Calculated properties

According to PET-OMat-S (machine-learned potential), KTiAsCl2 (space group P-6m2) has a mean atomic volume of 28 Å³/atom.
At the LDA level, spinel Co3O4 (remark: doubtful: the run may have ended in a false, metastable or unconverged electronic or spin state) shows a net magnetization of 0.4 μ_B/atom.
In the lab, unstrained AlSb (F-43m) shows a band gap of 1.6 eV. At the HSE06@PBE level, AlSb (space group F-43m) (-3% [111] uniaxial strain) shows a calculated energy band gap of 1.3 eV.
According to PBEsol, GeSiO4 (space group F-43m) (under 1.5 GPa pressure) (remark: doubtful) has a calculated energy band gap of 4.4 eV.
At the PBEsol level, Na3Ag2 (space group P4/mmm) (+3% shear deformation between [100] and [001]) shows an electronic density of states near the Fermi level (within about 0.2 eV) of 0.283 states/eV per atom, a strain-induced change in total energy of 0.787 meV per atom and a σ_shear of 0.344 GPa.
According to MACE-MPA-0 (machine-learned potential), WC (space group P63mc) (+2.4% biaxial strain in the (0001) plane) has a strain-induced change in total energy of 23.04 meV per atom and an average in-plane normal stress (+ tensile, − compressive) of 12.04 GPa.
According to PBE, Fe2Co4InSi (space group R-3m) has a calculated energy band gap of 0.0 eV.
At the PBEsol level, GaAl2AsSb2 (space group Cm) shows a ΔHf of -0.2 eV per atom.